Calculated properties

| formula | symmetry | case | theory | remark | result | measured |
|---|---|---|---|---|---|---|
| rhombohedral WS2 | - | +1.5% [1-100] uniaxial strain, lateral dimensions fixed | HSE06+D3 | - | mean distance to the nearest neighbour 2.393 Å; shortest distance from S to its first shell of neighbours 2.393 Å; longest distance from S to its first shell of neighbours 2.404 Å | - |
| KGaBr6 | P1 | uniaxial [001] strain of -1% | r²SCAN | - | lattice constant a 6.365 Å; lattice constant b 6.670 Å; lattice constant c 7.297 Å; density 3.246 g/cm³; mean distance to the nearest neighbour 2.498 Å; shortest distance from K to its first shell of neighbours 3.440 Å | - |
| PaRu2In | Fm-3m | (001) biaxial strain, ε = +1.6% | PET-MAD-S 1.6 (machine-learned potential) | - | energy relative to the unstrained cell 5.702 meV/atom; mean in-plane stress, positive in tension 3.176 GPa | - |
| Sc2GeTe | P3m1 | P3m1 order with 38% unlike pairs | GGA-PBEsol | - | formation energy -0.96 eV per atom | - |
| IrCu | I41/amd | - | HISS | - | density of states within about 0.2 eV of the Fermi level 0.413 states/eV per atom; mean Fermi velocity 4.220 10⁵ m/s | - |
| CuSbN2 | I-42d | - | PBEsol+D3 | without LO-TO splitting | highest zone-center phonon 568 cm⁻¹ | - |
| CoAg3 | Pm-3m | - | HSE06 | without LO-TO splitting | highest zone-center phonon 174 cm⁻¹ | - |
| H8P2ClF | F-43m | - | r²SCAN | - | volume 11.0 Å³ per atom | - |
| Sr2CrTaO6 | P4/mcc | - | PET-OMat-S (machine-learned potential) | not the ground state | volume 12.8 Å³ per atom | - |
| C26H26S2 | P-1 | at p = 4 GPa | rVV10 | - | volume 7.6 Å³ per atom | C26H26S2 (P-1) at ambient pressure: volume = 9.44 Å³/atom (120 K, diffraction) |
| W2Pt2S6TeSe | Cm | - | r²SCAN | doubtful: it includes the strain energy of another functional's geometry | formation energy -0.41 eV per atom | - |
| α-tetrathiafulvalene (C6H4S4) | P21/c | +1.5% biaxial strain in the (001) plane, other dimensions held | r²SCAN+D4 | doubtful | electron effective mass 1.42 electron masses | - |
| CClN | I4mm | at 6 GPa | r²SCAN+D3(BJ) | - | volume 16.8 Å³ per atom | CClN (Pmmn) at ambient pressure: volume = 21.63 Å³/atom (diffraction) |
| Au9In3Bi2Sb | R3 | at p = 4 GPa | r²SCAN | - | change in volume -4.514 % | - |
| Ca3Ag2Ga | P4/mmm | - | rMS-RPBEl | - | volume 26.1 Å³ per atom | - |
| Ge3Si | P21/m | +2% biaxial strain in the (001) plane | Tersoff (force field) | without LO-TO splitting | highest zone-center phonon 470 cm⁻¹ | - |
| C5H4N2O2 | P21/m | uniaxial [010] strain of -1% | r²SCAN+D3(BJ) | - | volume 9.4 Å³ per atom | unstrained C5H4N2O2 (P21/m): volume = 10.17 Å³/atom (293 K, diffraction) |
| fct FePt | - | +3% shear deformation between [110] and [001] | GGA-PBEsol | - | density of states within about 0.2 eV of the Fermi level 0.638 states/eV per atom; mean Fermi velocity 5.068 10⁵ m/s; spin polarisation near the Fermi level -36.07 %; largest spin moment on one atom 2.819 μB; energy relative to the unstrained cell 4.776 meV/atom; shear stress 3.864 GPa | FePt (P4/mmm): ordered moment = 2.8 μB (for Fe, by neutron diffraction, on a bulk sample) |
| Ga2PAs | Cm | (010) biaxial strain, ε = +2% | r²SCAN | doubtful | mean electronic relative permittivity 10.72; long-wavelength refractive index (mean over directions) 3.274 | - |
| LuMn2Sn2 | I4/mmm | -4.5% biaxial strain in the (100) plane | r²SCAN | not the ground state | density of states within about 0.2 eV of the Fermi level 0.686 states/eV per atom; largest spin moment on one atom 3.503 μB | - |
| In2GaBNP3 | P1 | (010) biaxial strain, ε = +1% | evGW@r²SCAN | - | computed band gap 0.70 eV | - |
| Ba2SO | C2/m | ordered P2/m structure with 25% unlike-atom pairs | r²SCAN | - | volume 25.9 Å³ per atom | - |
| BaHg4Sb2 | C2/m | - | MACE-MPA-0 (machine-learned potential) | - | bulk modulus 25 GPa | - |
| TaPt7 | Fm-3m | - | PET-MAD-S 1.6 (machine-learned potential) | - | shear modulus (Hill average) 97.79 GPa; Young's modulus (Hill average) 257.9 GPa; elastic constant C11 342.1 GPa; elastic constant C12 184.7 GPa; elastic constant C44 113.1 GPa; Poisson's ratio (Hill average) 0.319 | - |
| Pu4BiSb3 | Pm-3m | - | GGA-PBEsol | - | volume 29.7 Å³ per atom | - |
| Hf4S5Te3 | P3m1 | - | r²SCAN+rVV10 | - | density of states within about 0.4 eV of the Fermi level 0.234 states/eV per atom | - |
| ferroelectric LiTaO3 | R3c | - | HSE06@PBE | - | computed smallest direct gap 5.678 eV | smallest direct gap = 4.9 eV (298 K) |
| CsMg4N2As | P4/mmm | - | PET-MAD-S 1.6 (machine-learned potential) | without LO-TO splitting | highest zone-center phonon 475 cm⁻¹ | - |
| Cu2Sn3GeTe6 | C2/m | - | AM05 | doubtful: it includes the strain energy of another functional's geometry | formation energy -0.11 eV per atom | - |
| Nb3Mn2Ag | P4/mmm | - | GGA-PBEsol | - | density 9.109 g/cm³; mean distance to the nearest neighbour 2.654 Å; lattice constant a 2.960 Å; lattice constant c 10.33 Å; mean distance from the Nb site to its first shell of neighbours 2.705 Å | - |
| SnReS4 | C2/m | keeping the SnReSe4 lattice | r²SCAN | - | density of states within about 0.2 eV of the Fermi level 0.378 states/eV per atom; spin polarisation near the Fermi level 46.71 %; largest spin moment on one atom 1.915 μB | - |
| BaTiAs2O8 | P-3 | - | M11-L | doubtful | electron effective mass 2.89 electron masses | - |